Computed values

Cu [Fm-3m] by PW91 => volume per atom 11.8 Å³/atom [experimental value: volume 11.81 Å³/atom (diffraction)]